Computed values

Calculations on BaSrTi2O6 (barium strontium titanium oxide) (space group #160) ((0001)-plane biaxial strain: -2.4%, cell clamped out of plane) with DFT (PBE) yield an avg. NN distance r_NN of 2.065 angstrom, a distance from titanium to the closest atom in its first coordination shell of 1.895 angstrom and a maximum first-shell Ti–neighbour separation r_max of 1.896 angstrom.

With PW91, we obtain for PbSi5 (space group P2/m) (remark: doubtful: it includes the strain energy of another functional's geometry) an E_f of 0.2 eV per atom.

With DFT (PBEsol), we obtain for CsHgAs3O6 (space group #146) ((0001)-plane biaxial strain: +2%, cell clamped out of plane) (remark: doubtful) an average electron effective mass of 1.17 m_0.

Calculations on LiV2O4 (lithium vanadium oxide) (space group #11) with vdW-DF yield an E_f of -2.5 eV per atom.

Calculations on Co3PtGeSi3 (space group R3) with DFT (PBE) yield a unit cell dimension a of 6.462 angstrom, a c of 8.094 angstrom, a theoretical density of 8.998 g/cm³, an avg. NN distance r_NN of 2.382 angstrom, a distance from silicon to the closest atom in its first coordination shell of 2.366 angstrom and a maximum first-shell Si–neighbour separation r_max of 3.016 angstrom.

As measured, unstrained CdGa2Se4 (I-4) has an electron mass of 0.14 m_e (single crystal, 13 K, analysis of measured exciton spectra). Calculations on defect chalcopyrite CdGa2Se4 (-2% equibiaxial strain in (001)) with rSCAN yield an average electron effective mass of 0.16 m_0.

Calculations on Cs2SnPbCl3Br3 (space group #6) with HSE06@PBE yield a calculated band gap E_g of 1.9 eV.

With DFT (r2SCAN), we obtain for MnSe (manganese selenide) (space group #194) a net spin moment of 0.0 μB per atom.

With DFT (PBE), we obtain for Sr3PbF8 (strontium lead fluoride) (space group #65) an E_f of -3.6 eV per atom.

Calculations on Co4GeSi3 (space group #146) (-0.75% equibiaxial strain in (0001)) with DFT (PBE) yield an energy relative to the unstrained structure of 1.619 meV atom⁻¹ and a mean in-plane stress σ_∥ (positive = tensile) of -2.880 GPa.

With DFT (PBEsol), we obtain for Zn4GeSiO8 (space group #82) a lowest zone-center optical phonon frequency (negative if imaginary) of 90.00 cm^-1.

In experiments on SiC (3C, F-43m) at ambient pressure, the static permittivity is 9.7 (298 K). Calculations on 3C-SiC (space group F-43m) (at 5 GPa) with DFT (PBE) yield a static ε_r of 10.

Calculations on PdPt2Ni2 (space group Imm2) with r2SCAN+rVV10 (remark: doubtful: it includes the strain energy of another functional's geometry) yield an E_f of 0.0 eV per atom.

With DFT (PBE), we obtain for Au2ClBr (space group I41md) a unit cell dimension a of 7.320 angstrom, a c of 9.026 angstrom, a theoretical density of 6.995 g/cm³, an avg. NN distance r_NN of 2.356 angstrom, a distance from bromine to the closest atom in its first coordination shell of 2.438 angstrom and a maximum first-shell Br–neighbour separation r_max of 2.438 angstrom.

With DFT (PBE), we obtain for Ge5SiN8 (space group #166) (+1.5% equibiaxial strain in (11-20)) (remark: doubtful) an average electron effective mass of 0.20 m_0.

With DFT (LDA), we obtain for an ultrathin sheet of MoSeTe (isotropic in-plane strain of +1.2%) (remark: doubtful) an IP of 5.8 eV.